Calculated properties

InGa2AlO6 in Cm, temperature: 300; HSE06; lattice thermal conductivity in its best direction at 300 K by the Boltzmann equation in HSE06: 15.88 W/(m K); mean lattice thermal conductivity with one isotope of each element at 300 K by the Boltzmann equation in HSE06: 11.79 W/(m K); share of the heat-carrying phonons' scattering that is by four-phonon collisions at 300 K by the Boltzmann equation in HSE06: 5.0 %; free path beyond which half of the heat is carried at 300 K by the Boltzmann equation in HSE06: 49.8 nm; lattice thermal conductivity along a at 300 K by the Boltzmann equation in HSE06: 8.41 W/(m K); lattice thermal conductivity along b at 300 K by the Boltzmann equation in HSE06: 15.88 W/(m K)
Sr5Mo2N7 in P-1; HSE06; calculated least direct gap: 2.12 eV
α-pentatantalum trisilicide in I4/mcm; r2SCAN; formation energy: -0.61 eV per atom [observed: formation enthalpy = -335 kJ/mol (298 K)]
Cr3(P2O7)2 in P-1; r²SCAN+U; volume: 11.3 Å³ per atom
monoclinic double perovskite Sr2InNbO6; HSE06; lattice thermal conductivity in its best direction at 300 K by the Boltzmann equation in HSE06: 3.82 W/(m K)
NiPd3Si4 in P21/m; linear response in r²SCAN; electron-phonon coupling λ: 0.35
Li12ZnNb14O42 in P1; r2SCAN; electronic permittivity: 4.95; lowest optical vibration at Γ: 101 cm⁻¹; highest vibration at Γ, with the longitudinal shift: 904 cm⁻¹; lowest polar vibration: 101 cm⁻¹; static birefringence: 1.41
delafossite AgAlO2 in R-3m; HSE06; density-of-states mass of the electrons in HSE06: 0.65 mₑ; complexity factor of the electrons in HSE06: 1.3; electron mass in HSE06, in the lightest direction: 0.27 mₑ; electron mass in HSE06, in the heaviest direction: 1.06 mₑ; assured complexity factor of the electrons in HSE06: 1.3; assured density-of-states mass of the electrons in HSE06: 0.65 mₑ
(10-11) hexagonal zirconium monophosphide surface; r2SCAN; surface energy: 1.59 J/m²
BaMn2O4 in Pbcm; r²SCAN+U; shear modulus: 52 GPa; Young's modulus: 130 GPa
V6AuGa in Pm-3; r2SCAN; largest atomic moment: 1.09 μB; magnetisation: 0.00 T; size of the spin polarisation at Fermi level: 0.00 %; lead of parallel spins over the best other order: -22 meV per magnetic atom
YAu in Cmcm; r2SCAN; phonon-limited resistivity at 300 K along the best direction in r2SCAN: 24.40 μΩ cm
(40-3) Nb2PdTe6 surface in C2/m; r²SCAN+rVV10; surface energy: 0.29 J/m²
InGeSe3 in P-31m, plane: (1 0 0), donors: 10, acceptors: 10, bias: 0.3, permittivity: 4.25; HSE06 with spin-orbit coupling, on the junction's k-mesh; calculated band gap of the junction's crystal, with spin-orbit coupling: 1.49 eV
B20 ruthenium monosilicide, temperature: 600, doping: 21; r2SCAN; complexity factor with 10²¹ electrons per cm³ at 600 K: 7.1; ratio of the best axis's peak power factor with electrons at 600 K to the worst axis's at that doping: 1.0; complexity factor with 10²¹ holes per cm³ at 600 K: 3.0; ratio of the best axis's peak power factor with holes at 600 K to the worst axis's at that doping: 1.0
(110) Mn2CoSn3 surface in Cmmm; r2SCAN; surface energy: 0.89 J/m²
half-Heusler HoPtBi; r2SCAN; formation energy: -1.18 eV per atom
Sc7In3 in Immm; PBEsol (remark: the magnetic order is undecided); largest atomic moment: 0.27 μB; magnetisation: 0.12 T; size of the spin polarisation at Fermi level: 37 %; lead of parallel spins over the best other order: 1 meV per magnetic atom
Zr2TaC2 in C2/c; r²SCAN, with independent particles; film's extinction coefficient k at 248 nm: 2.07; film's refractive index n at 248 nm: 2.39
CaTeO3 in P21; G0W0@r²SCAN, before the exciton; calculated band gap by G0W0, before the exciton: 5.21 eV
Gd2Zr2O7 in Fd-3m; r2SCAN; shear modulus: 95 GPa; Young's modulus: 242 GPa [observed: shear modulus = 92 GPa (ultrasonic pulse-echo), Young's modulus = 236 GPa (ultrasonic pulse-echo)]
Y2GaSe in Cmcm; r2SCAN; formation energy: -1.44 eV per atom
Be2PN3 in Cmc21; r²SCAN+rVV10; net magnetic moment: 0.00 μB per atom
SrMgCu10 in Pmmm; r²SCAN, from the optical spectrum; plasma energy of the free electrons: 5.52 eV